| formula | symmetry | system | functional | remark | result | observed |
|---|---|---|---|---|---|---|
| LiZnP | F-43m | - | r2SCAN meta-GGA | - | unit cell dimension a 5.702 Å; crystallographic density D_x 3.700 g/cm3; mean nearest-neighbour distance 2.469 Å; min. Li–1NN distance 2.469 Å; longest Li–neighbour distance in the first coordination sphere 2.469 Å | a = 5.779 Å (experimental value quoted from Pearson's Handbook) |
| Pb5S3Se2 | R-3m | - | GGA-PBEsol | - | unit cell dimension a 4.229 Å; unit-cell edge length c 51.79 Å; crystallographic density D_x 8.011 g/cm3; mean nearest-neighbour distance 2.982 Å | - |
| MoVSi3Ge | Cm | +4.5% (100) biaxial strain | r2SCAN meta-GGA | - | unit cell dimension a 8.438 Å; unit-cell parameter b 3.344 Å; unit-cell edge length c 6.679 Å; crystallographic density D_x 5.822 g/cm3; mean nearest-neighbour distance 2.563 Å; min. V–1NN distance 2.582 Å | - |
| ordered CaMg1.5Zn0.5 | R-3m | - | r2SCAN meta-GGA | - | unit cell dimension a 6.061 Å; unit-cell edge length c 14.64 Å; crystallographic density D_x 2.336 g/cm3; mean nearest-neighbour distance 3.168 Å | - |
| ZrTa2C | Cmmm | - | r2SCAN meta-GGA | - | unit cell dimension a 4.835 Å; unit-cell parameter b 8.730 Å; unit-cell edge length c 3.085 Å; crystallographic density D_x 11.86 g/cm3; mean nearest-neighbour distance 2.211 Å; min. C–1NN distance 2.142 Å | - |
| V3Ba2O9 | P21 | +1% (001) biaxial strain | r2SCAN meta-GGA | - | unit cell dimension a 8.398 Å; unit-cell parameter b 5.956 Å; unit-cell edge length c 9.325 Å; crystallographic density D_x 4.480 g/cm3; mean nearest-neighbour distance 1.835 Å; min. Ba–1NN distance 2.638 Å | V3Ba2O9 (P21): a = 8.117, b = 5.97, c = 9.29 Å (single crystal, single-crystal diffraction, on the paper's own axes) |
| YMg2Sr | P4/mmm | - | GGA-PBEsol | - | unit cell dimension a 3.942 Å; unit-cell edge length c 7.854 Å; crystallographic density D_x 3.064 g/cm3; mean nearest-neighbour distance 3.342 Å | - |
| AlAuTe2 | I-42d | - | HSE06 hybrid DFT | - | unit cell dimension a 6.262 Å; unit-cell edge length c 12.23 Å; crystallographic density D_x 6.634 g/cm3; mean nearest-neighbour distance 2.665 Å | - |
| Mg4VO5 | I4/m | - | r2SCAN meta-GGA | not the ground state | unit cell dimension a 6.682 Å; unit-cell edge length c 4.245 Å; crystallographic density D_x 3.998 g/cm3; mean nearest-neighbour distance 2.088 Å | - |
| Al2TlIn2Sb5 | Imm2 | - | r2SCAN meta-GGA | - | unit cell dimension a 4.549 Å; unit-cell parameter b 22.73 Å; unit-cell edge length c 6.407 Å; crystallographic density D_x 5.497 g/cm3; mean nearest-neighbour distance 2.738 Å; min. Sb–1NN distance 2.670 Å | - |
| AuCa2Sb | Fm-3m | - | r2SCAN meta-GGA | - | unit cell dimension a 7.490 Å; crystallographic density D_x 6.306 g/cm3; mean nearest-neighbour distance 3.243 Å | - |
| zirconium germanate | Cmmm | - | r2SCAN meta-GGA | - | unit cell dimension a 6.529 Å; unit-cell parameter b 6.682 Å; unit-cell edge length c 3.066 Å; crystallographic density D_x 5.657 g/cm3; mean nearest-neighbour distance 1.938 Å; min. O–1NN distance 1.881 Å | - |